Formula  Symmetry  System  experiment  Theory  Remark  Mean atomic volume [Å³/atom]
L10 AuAg  P4/mmm  -0.5% biaxial strain in the (100) plane  -  SevenNet-l3i5 (machine-learned potential)  -  18.0
rhombohedral O2 Sn1 Sr1  R3m  -  -  r2SCAN  -  18.7
orthorhombic Ge1 Mo1 Si3 V1  Amm2  -  -  WC  -  13.5
tetragonal Mg1 Si8 Ti11  P4/m  -  -  PBE  -  15.4
monoclinic Ge1 O8 Ti3  Pm  -1% uniaxial strain parallel to [010]  -  PET-OMAD-S (machine-learned potential)  -  16.0
rhombohedral F6 Mn1 W1  R-3  -  -  PW91  -  16.4
trigonal Co1 O6 Zn5  P3m1  (0001) in-plane biaxial strain of +2%  -  PBEsol  -  12.0
rhombohedral Ba1 Mg1 S2  R-3m  -  -  revPBE  -  25.5
L12 LaSn<sub>3</sub>  Pm-3m  +1.5% uniaxial strain parallel to [001]  unstrained LaSn3 (Pm-3m): volume 27.17 Å³/atom (diffraction)  r2SCAN  -  27.7
tetragonal Nb1 O8 Zr3  P-4m2  (001) in-plane biaxial strain of -1%  -  PET-OMAD-S (machine-learned potential)  -  10.7
rhombohedral Al2 O3  R3m  -  Al2 O3 (R-3c): volume 8.48 Å³/atom (diffraction)  PW91  -  9.3
β-GaAlO<sub>3</sub>  C2/m  -3% uniaxial strain parallel to [010]  -  MACE-MPA-0+D3(BJ) (machine-learned potential)  -  10.1
δ-MoN  P6<sub>3</sub>mc  (0001) in-plane biaxial strain of -3.6%  unstrained MoN (P63mc): volume 10.01 Å³/atom (diffraction)  PBE  -  9.6
orthorhombic Be4 Cd1 S1 Se4  Imm2  -  -  r²SCAN+SOC  -  18.6
LiHfAu2  Fm-3m  at 2 GPa  -  PBE  -  17.4
TiSi2O6  C2  at 10 GPa  -  rigid-ion Morse (force field)  -  11.6
trigonal As2 Ga3 In1 Sb2  P3m1  (0001) in-plane biaxial strain of +0.8%  -  PW91  -  28.8
HgGeMgO3  Pmm2  at 12 GPa  -  MACE-MPA-0 (machine-learned potential)  -  12.0
orthorhombic In1 Nb1 O6 Pb2  Amm2  (100) in-plane biaxial strain of +1%  -  PBE  -  15.3
3C-BaRuO<sub>3</sub>  -  -  BaRuO3 (R-3m): volume 13.78 Å³/atom (diffraction)  LDA  doubtful  12.3
orthorhombic Co3 Mo1 Si8  Cmmm  -  -  LDA  -  13.1
cubic Ag1 Co1 F6 K2  Fm-3m  -  -  PBE  -  15.7
tetragonal Ge1 Pb1 Si14  P-42m  (100) in-plane biaxial strain of +2%  -  PBEsol  -  21.6
orthorhombic Fe1 Mn1 Pt2  Pmmm  -  -  PET-OMat-S (machine-learned potential)  -  14.4